DFT results

- Mn3Pt2Sn2 in I-42d: DFT-r2SCAN cell volume per atom 18 Å³ per atom
- NdIr2Ge2 in I4/mmm: DFT-r2SCAN cell volume per atom 18 Å³ per atom
- fluorite thorium dioxide: DFT-HSE06 cell volume per atom 14 Å³ per atom [measured: volume = 14.57 Å³/atom (diffraction)]
- AlLa in Cmcm: DFT-r2SCAN cell volume per atom 30 Å³ per atom
- Cr₂LiO₄ in P2/m: DFT-r2SCAN cell volume per atom 9 Å³ per atom
- CuO₅Si₂ in Cmc2₁: r²SCAN+D4 cell volume per atom 13 Å³ per atom
- LaAcCl6 in P21/m: r²SCAN+rVV10 cell volume per atom 27 Å³ per atom
- BaPt4Ge12 in Im-3: DFT-r2SCAN cell volume per atom 19 Å³ per atom
- Ce₂O₆Pu in P-3m1: DFT-r2SCAN cell volume per atom 13 Å³ per atom
- NiO₂Pd in R-3m: DFT-r2SCAN cell volume per atom 10 Å³ per atom
- K₂S₂Zn in Ibam: r²SCAN+rVV10 cell volume per atom 26 Å³ per atom
- manganese oxyhydroxide in C2/m: DFT-r2SCAN cell volume per atom 9 Å³ per atom [measured: MnO(OH) (Pnma): volume = 8.72 Å³/atom (diffraction)]
- AlNaS₄Sn in I-4: DFT-r2SCAN cell volume per atom 26 Å³ per atom
- CoMn₂NPd in P4/mmm: DFT-r2SCAN cell volume per atom 12 Å³ per atom
- Ca₃PSb in Pm-3m: r²SCAN+rVV10 cell volume per atom 31 Å³ per atom
- Ge₂Sb₂Sn₃Te₈ in P-3m1: r²SCAN+rVV10 cell volume per atom 31 Å³ per atom
- Pt2HfSn in P63/mmc: DFT-PBE cell volume per atom 19 Å³ per atom
- AsS₃Sb in Pnn2: r²SCAN+rVV10 cell volume per atom 25 Å³ per atom
- CsF₅Mn in Pnma: r²SCAN+U cell volume per atom 17 Å³ per atom
- CuInLa₂S₅ in Cmc2₁: DFT-PBE cell volume per atom 22 Å³ per atom
- B₅BeP₃ in R3m: DFT-PBE cell volume per atom 10 Å³ per atom
- Cs₂Pt₃Se₄ in Fmmm: DFT-r2SCAN cell volume per atom 30 Å³ per atom
- Ba₂FeO₆Os in Fm-3m: r²SCAN+U cell volume per atom 13 Å³ per atom
- Na4Fe3SbO8 in P43212: r²SCAN+U cell volume per atom 11 Å³ per atom